Simulation summary

- trigonal Mo₃S₇SeSn in P3m1, trigonal: rVV10 (remark: without LO-TO splitting) highest optical phonon frequency at Γ 420 cm⁻¹
- MgHfIrGa in F-43m: HSE06 atomic volume 16.2 A^3/atom
- InBPAs in Pmm2: PET-MAD-S 1.6 (machine-learned potential) modulus of rigidity (Hill average) 45.46 GPa, Young's modulus (Voigt–Reuss–Hill average) 116.8 GPa, Poisson's ratio νH in the Hill approximation 0.284, hardness (Vickers, empirical estimate) 6.864 GPa, vL (polycrystal) 5.450 km/s, transverse wave speed cT in a polycrystalline solid 2.991 km/s
- tetragonal Cd₂OS in P-4m2, tetragonal: r2SCAN0 (remark: doubtful: it includes the strain energy of another functional's geometry) alloy formation enthalpy from the F-43m parent compounds CdS and CdO 62.65 meV per atom
- Fe2As2O7 in C2/m: WC net spin moment 0.73 μB/atom
- CaFe2O4-type O₄SrY₂: r2SCAN+D3(BJ)-ATM mean high-frequency relative permittivity 3.855, long-wavelength refractive index n∞ averaged over polarisation directions 1.963
- stannite Cu₂HgSnTe₄: HSE06 calculated bandgap energy 0.41 eV
- tetragonal CN₂Zn in I-42d, tetragonal: PET-OMAD-S+D3(BJ) (machine-learned potential) atomic volume 12.6 A^3/atom [observed: volume 13.16 Å³/atom (293 K, diffraction)]
- trigonal BSc₂ in P-3m1, trigonal, lattice fixed to that of Sc₂C: r2SCAN+D3(BJ) lowest ω_opt(Γ) (< 0 if imaginary) 174.5 cm⁻¹
- trigonal CGeSi₆ in P3m1, trigonal: SG4 lowest ω_opt(Γ) (< 0 if imaginary) 54.08 cm⁻¹
- TiTa2VC3 in R3m: PBEsol+DMFT long-time d-shell moment in the paramagnet (maximum over sites) 0.350 μB, instantaneous d-shell moment (maximum over sites) 1.841 μB, quasiparticle mass enhancement 1.180
- tetragonal GePbTe₄ in I422, tetragonal: MACE-MPA-0 (machine-learned potential) lowest ω_opt(Γ) (< 0 if imaginary) -98.73 cm⁻¹
- monoclinic Cl₂Cu₃IN in Pm, monoclinic: r2SCAN net spin moment 0.15 μB/atom
- trigonal KRhTe₂ in P-3m1, trigonal: r2SCAN ΔHf -0.75 eV atom⁻¹
- In2Ga2Al3As7 in R3m: LDA atomic volume 23.7 A^3/atom
- cubic Al₄Pt₄TaV₃ in P-43m, cubic: BEEF-vdW modulus of rigidity (Hill average) 60.91 GPa, Young's modulus (Voigt–Reuss–Hill average) 161.5 GPa, highest Gamma-point phonon wavenumber of the calculated cell 327.6 cm⁻¹, alloy formation enthalpy from the F-43m parent compounds TaPtAl and VPtAl 9.632 meV per atom, Poisson's ratio νH in the Hill approximation 0.326, vL (polycrystal) 4.950 km/s
- tetragonal Cs₂F₅OP in I4mm, tetragonal: SevenNet-l3i5 (machine-learned potential) lowest ω_opt(Γ) (< 0 if imaginary) 52.77 cm⁻¹
- triclinic LiS in P-1, triclinic: MACE-MPA-0 (machine-learned potential) atomic volume 18.2 A^3/atom
- delafossite AlCuO₂ in R-3m, rhombohedral, uniaxial strain ε = +1.6% along [11-20]: r2SCAN atomic volume 10.0 A^3/atom [observed: unstrained AlCuO2 (R-3m): volume 10.04 Å³/atom (diffraction)]
- tetragonal GeTi₃Zn₂ in P4/mmm, tetragonal: AM05 density of states within about 0.2 eV of the Fermi energy 0.964 states/eV per atom, largest atomic spin magnetic moment 0.002 μB
- tetragonal Ag₂CdGeTe₄ in I-4, tetragonal: BLYP calculated bandgap energy 0.00 eV
- NaCu2PSe4 in I-42m: r2SCAN+D4+SOC calculated bandgap energy 1.21 eV
- Hg3Al3S3IBr2 in P31m: SOGGA (remark: doubtful: the cell and its end members may not have kept one structure) alloy formation enthalpy from the P3m1 parent compounds HgAlSBr and HgAlSI -13.40 meV per atom
- LaNiAl4Ge2 in R-3m, -2% biaxial strain in the (0001) plane: PBEsol (remark: without LO-TO splitting) highest optical phonon frequency at Γ 329 cm⁻¹